crystal & space group & case & functional & remark & result & experiment \\
\hline
YNbO4 & P21 & (100) surface, 10.2 Å film & DFT-PBEsol & - & electron affinity 4.1 eV & - \\
zirconium tin sulfide ZrSnS$_4$ & P2/m & isolated sheet, 1 layer thick & r2SCAN+D3(BJ) & - & electron affinity 6.2 eV & - \\
antifluorite Li2Se & Fm-3m & I substituting for Se, 1 in 16 & DFT-PBE & - & ΔE$_{sub}$ 2.3 eV & - \\
ordered In$_{0.5}$Ga$_{0.5}$Sb & P3m1 & - & r2SCAN+D3(BJ) & doubtful: it includes the strain energy of another functional's geometry & ΔH$_f$ -0.2 eV/atom & - \\
AuAlGa intermetallic & F$\bar{4}$3m & (1 1 0) slab, film thickness 6.4 Å & r2SCAN+D3(BJ) & - & calculated electronic band gap 0.0 eV & - \\
disodium selenate & Fddd & - & DFT-PBEsol & - & total (electronic + ionic) dielectric constant 6 & - \\
manganese nickel phosphide MnNiP & P$\bar{6}$2m & $\mathrm{As_{P}}$ (next to 6 Mn and 3 Ni), 1 of 9 replaced & DFT-PBEsol & - & ΔE$_{sub}$ 1.1 eV & - \\
RuAl2 & I4/mmm & (110) surface, 4.5 Å film & DFT-PBEsol & - & calculated electronic band gap 0.0 eV & bulk RuAl2 (Fddd): band gap = 0.3 eV (polycrystal, 95% dense, Arrhenius fit of resistivity above 500 K) \\
BeCdSeTe & P3m1 & $\mathrm{Sb_{Se}}$, 11.1% Sb doping & DFT-r2SCAN & - & unit-cell parameter a 4.145 angstrom; c 6.967 angstrom; average nearest-neighbor distance at the doped site 2.377 angstrom; per-atom volume change ΔV/V$_0$ 1.039 % & - \\
L11 NiCu & R-3m & Au substituting for Cu, 6.25% Au & DFT-PBEsol & doubtful & spin polarization near the Fermi level -6.52 %; M$_{tot}$ per cell 1.061 μ_B; max. atomic spin moment m$_s$ 0.073 μ_B & - \\
InGa2P3 & P63mc & (10-10) surface, 10.2 Å film & DFT-r2SCAN & - & mean nearest-neighbour distance 2.369 angstrom; distance between the top and bottom atomic planes of the slab 8.856 angstrom; minimum nearest-neighbour distance 2.244 angstrom & - \\
Sn$_2$SiGeO$_8$ & Imm2 & - & MS2 & doubtful: it includes the strain energy of another functional's geometry & ΔH$_f$ -1.9 eV/atom & - \\